Calculated properties

Ca4AuSb3 [P21/m] was studied in r2SCAN meta-GGA, where its energy of formation equals -1.06 eV/atom. Fe₃Ge [P6₃/mmc, no. 194] was studied in r2SCAN meta-GGA, where its largest atomic moment equals 2.72 μB, its magnetisation equals 1.83 T, its size of the spin polarisation at Fermi level equals 12 % and its lead of parallel spins over the best other order equals 125 meV per magnetic atom. As measured, Fe3Ge (Pm-3m) has an ordered moment of 2.2 μB (for Fe, magnetization and Mossbauer spectroscopy). As measured, Fe3Ge (hexagonal D0_19 (ε), P63/mmc) has a saturation moment per atom of 1.65 μB (0 K). NaCl-type magnesium polonide was studied in r²SCAN+rVV10, where its volume equals 28.4 Å³/atom. Within GGA-PBEsol, Ca2CuNiN2 [P42/mnm] (remark: the magnetic order is undecided) is found to have a largest atomic moment of 0.55 μB, a magnetisation of 0.13 T, a size of the spin polarisation at Fermi level of 74 % and a lead of parallel spins over the best other order of 2 meV per magnetic atom. Ni2TiTe4 [Imma] was studied in the learned potential PET-OMATPES, at its own relaxed structure and not DFT's, where its volume in a learned potential, at its own relaxed structure equals 23.43 Å³ per atom, its formation energy in a learned potential, at its own relaxed structures equals -0.393 eV per atom and its energy above rivals in a learned potential, at its own relaxed structures equals 108 meV per atom. La₃Ca₂Ge₅ [Cmcm, no. 63] was studied in r2SCAN meta-GGA, where its net moment equals 0.00 μB/atom. Within r2SCAN meta-GGA, Ru₄Co₃AgO₁₂ [Im-3, no. 204] is found to have an energy of formation of -1.08 eV/atom. rutile vanadium dioxide was studied in r²SCAN+U (remark: the magnetic order is undecided), where its largest atomic moment equals 0.82 μB, its magnetisation equals 0.39 T and its lead of parallel spins over the best other order equals 0.0 meV per magnetic atom. VCrO₃ [R32, no. 155] was studied in r²SCAN+U, where its shear modulus equals 56 GPa and its Young's modulus equals 155 GPa. Co₂YCaN₂ [P-4m2, no. 115] was studied in r2SCAN meta-GGA, where its volume equals 14.7 Å³/atom. GaCu₅O₄ [P-3m1, no. 164] was studied in r2SCAN meta-GGA, where its density equals 6.32 g/cm³, its energy above competing phases equals 48 meV/atom, its cohesive energy equals 4.23 eV/atom and its states at Fermi level equals 0.17 per eV per atom. W₅Si₂ [P4/mmm, no. 123] was studied in r2SCAN meta-GGA, where its net moment equals 0.00 μB/atom. MoVC [I4₁md, no. 109] was studied in r2SCAN meta-GGA, where its volume equals 11.8 Å³/atom. Within r2SCAN meta-GGA, RuLa [P6₃/mmc, no. 194] is found to have a volume of 25.5 Å³/atom. SnIn₂ZnSb₄ [P-42₁m, no. 113] was studied in r²SCAN+rVV10, where its energy of formation equals -0.14 eV/atom. Within r2SCAN meta-GGA, Pd₉CoNb₂ [I4/mmm, no. 139] is found to have a shear modulus of 81 GPa and a Young's modulus of 213 GPa.